Calculated properties

ScTe₄ (P4/mcc) by Eliashberg theory (on r²SCAN's linear response, with PBEsol's spin-orbit correction) => electronic heat capacity coefficient calculated with r2SCAN, after any correction for spin-orbit interaction 8.28 mJ/(mol K²), r2SCAN superconducting critical temperature from the anisotropic Eliashberg equations with any spin–orbit coupling (SOC) correction applied 2.2 K, λ 0.65, superconducting critical temperature Tc (isotropic Migdal–Eliashberg, r2SCAN, with any spin–orbit coupling correction) 2.1 K, clean-limit London penetration depth (r2SCAN, with any spin-orbit correction) 88 nm, ξ_clean (r²SCAN, incl. spin-orbit coupling correction, if any) 193 nm
Ti3P2Se (P63/mmc) by DFT-r2SCAN => shear modulus G 85 GPa, Young modulus 209 GPa
divanadium hydride (P4₂/mnm) by DFT-r2SCAN => heat of formation -0.12 eV atom⁻¹
KPtRb (Pnma), (112) surface by r²SCAN+rVV10 => surface energy σ 0.41 J m⁻²
lanthanum metaborate (C2/c) by DFT-r2SCAN => bulk modulus B 128 GPa
CuIn2PSe2 (I-4m2), temperature: 300 by DFT-HSE06 => lattice thermal conductivity along the most conductive direction at 300 K from the Boltzmann transport equation with HSE06 8.77 W/m-K, isotopically pure mean κL at 300 K (HSE06, BTE) 7.96 W/m-K, HSE06 four-phonon scattering fraction for heat-carrying modes at 300 K 18 %, phonon mean free path at 50% cumulative lattice thermal conductivity at 300 K (BTE, HSE06) 286.4 nm, 300 K lattice thermal conductivity (LTC) along a from the Peierls–Boltzmann equation using HSE06 8.77 W/m-K, κL along b at 300 K (BTE, HSE06) 8.77 W/m-K
NSc₂Se (P6₃/mmc), spin-orbit: if heavy by phonons alone in r²SCAN, at 300 K => resistivity due to electron-phonon scattering at 300 K 39.11 μΩ·cm, r2SCAN electron mean free path at 300 K, including any spin-orbit correction 4.3 nm
B₂CY (Pbam), spin-orbit: if heavy by phonons alone in r²SCAN, at 300 K => resistivity due to phonon scattering at 300 K, calculated with the r2SCAN functional and any correction for spin-orbit interaction 29.18 μΩ·cm, r2SCAN electron mean free path at 300 K, including any spin-orbit correction 8.0 nm
As₃SSc₄ (Cmmm) by DFT-r2SCAN => ρ_calc 4.57 g/cm^3, E_compound − E_competing phases 3 meV per atom, cohesive energy of the solid 5.21 eV atom⁻¹, electronic density of states at the Fermi level N(EF) 0.23 per eV per atom
C15 Ir₂La by DFT-r2SCAN => volume 19.1 Å3/atom; vs experiment: volume 18.92 Å³/atom (diffraction)
S₃SbTl₃ (P2₁3), temperature: 300 by Boltzmann equation in PET-MAD, on a structure that the potential relaxed and DFT didn't => mean ratio of phonon linewidth to phonon frequency at 300 K from the Boltzmann equation with MLIP force constants 8.80 %
TiNb3 (Immm) by phonons alone in r²SCAN, at 300 K => electron MFP at 300 K from r²SCAN 1.5 nm
CdCu₂P₈ (P1) by strained cells' levels (r²SCAN, without spin-orbit coupling) => deformation potential constant for holes 1.1 eV
N₈Ti₉ (P3̄1m) by DFT-r2SCAN => heat of formation -1.88 eV atom⁻¹
HgNb₂O₈Tl₄ (C2/m) by DFT-HSE06 => heat of formation -1.57 eV atom⁻¹
AlPSi₂ (R3m) by DFT-PBEsol => calculated minimum direct band gap 1.50 eV
O₆SiZn₄ (P3), temperature: 300, bands: hse06, carriers: electrons, doping: 19 by r²SCAN's bands fitted to HSE06's (without spin-orbit coupling) => input band gap at the HSE06 level 3.89 eV
ThCr2Si2-type As₂Ni₂Sm by r²SCAN+rVV10 (remark: 4f moments left out) => net magnetization 0.00 μB/atom
Nb2B2C (P-6m2) by DFT-r2SCAN => r2SCAN superconducting gap anisotropy on the Fermi surface 71 %, clean-limit coherence length (r2SCAN) 42 nm, defect-free London length λL with the r2SCAN functional 63 nm, electron–phonon coupling constant times mean square phonon energy in r2SCAN 1150 meV², logarithmic moment ω_log of the Eliashberg spectral function at the r2SCAN level 28.8 meV, superconducting thermodynamic critical field Bc at T = 0 K 96 mT
Ge₄La₃N₁₁Ti₂ (P4), (120) surface by DFT-r2SCAN (remark: may be polar) => surface energy σ 1.55 J m⁻²
AuO₂Sc (R3̄m), temperature: 300 by Boltzmann equation in r²SCAN => BTE-calculated mean phonon thermal conductivity κph at 300 K using the r²SCAN functional 17.68 W/m-K, lattice contribution to the thermal conductivity along the least conducting axis at 300 K, calculated by solving the BTE with the r²SCAN functional 15.53 W/m-K, max-to-min anisotropy ratio of the phonon thermal conductivity at 300 K from r²SCAN BTE calculations 1.41, mean ratio of phonon line width to phonon frequency at 300 K (DFT-BTE, r2SCAN) 1.58 %, Wigner coherence term as a fraction of the total lattice thermal conductivity at 300 K (r2SCAN, Boltzmann transport) 0.81 %
Mg₂O₆VW (P1) by r²SCAN+U => ρ_calc 5.95 g/cm^3, E_compound − E_competing phases 60 meV per atom
AsCd₃InS₃ (P3m1) by DFT-HSE06 => calculated band gap 1.07 eV
rhombohedral lanthanum gallate by DFT-HSE06 => calculated band gap 5.47 eV; vs experiment: LaGaO3 (Pnma): band gap 4.4 eV
N₂WZn (P6₃mc) by DFT-HSE06 => volume 10.4 Å3/atom
Cs2Te3 (Cmc21), (131) surface by r²SCAN+rVV10 => surface energy σ 0.29 J m⁻²
BaGe₂Te₅ (Fd3̄m) by r²SCAN+rVV10 => ρ_calc 5.12 g/cm^3, E_compound − E_competing phases 79 meV per atom, cohesive energy of the solid 3.37 eV atom⁻¹
CdGeTe₂ (P3m1) by r²SCAN+rVV10 => shear modulus G 17 GPa, Young modulus 45 GPa
AlGaRu (Fdd2) by DFT-r2SCAN => heat of formation -0.62 eV atom⁻¹
HHgNbS₂ (P6̄m2) by r²SCAN+rVV10 => shear modulus G 22 GPa, Young modulus 56 GPa
CoU (I2₁3), (211) surface, no spin by DFT-r2SCAN => surface energy σ 2.21 J m⁻²
manganese bismuth telluride (R3̄m) by r²SCAN+rVV10 => shear modulus G 19 GPa, Young modulus 47 GPa